First-principles data

r2SCAN+rVV10 gives L12 FePd3 [Pm-3m] (at 10 GPa) a cell volume per atom of 13.6 Å³ per atom.

GGA-PBEsol gives Zr4RuCu [Cmmm] a cell volume per atom of 18.6 Å³ per atom.

rMS-RPBEl predicts that trirutile-type MgTa2O6 (-0.8% strain applied along the [110] axis) has a cell volume per atom of 11.6 Å³ per atom. Measurements on unstrained MgTa2O6 (P42/mnm) find a volume of 11.38 Å³/atom (diffraction).

PET-OMat-S (machine-learned potential) gives Nb2PtPd [I4/mmm] a cell volume per atom of 16.5 Å³ per atom.

PET-OMAD-S (machine-learned potential) predicts that Hf2GaN [Cm] has a cell volume per atom of 15.2 Å³ per atom.

r²SCAN gives La2Pd3 [Immm] a cell volume per atom of 22.5 Å³ per atom.

GFN1-xTB (tight binding) predicts that InAl3PAs3 [Pmm2] (-2% strain applied along the [010] axis) has a cell volume per atom of 22.7 Å³ per atom.

HSE predicts that ZrV4Hf [F-43m] has a cell volume per atom of 16.1 Å³ per atom.

GGA-PBEsol gives V2Pd [Fd-3m] a cell volume per atom of 13.3 Å³ per atom.

GGA-PBEsol predicts that Ti2GeSi [Amm2] has a cell volume per atom of 16.9 Å³ per atom.

r²SCAN gives Y6Ge3Se2S [C2/m] (under biaxial strain of -0.75% in the (001) plane) a cell volume per atom of 24.4 Å³ per atom.

rVV10 gives SnPt2Se6 [P-3m1] a cell volume per atom of 23.4 Å³ per atom.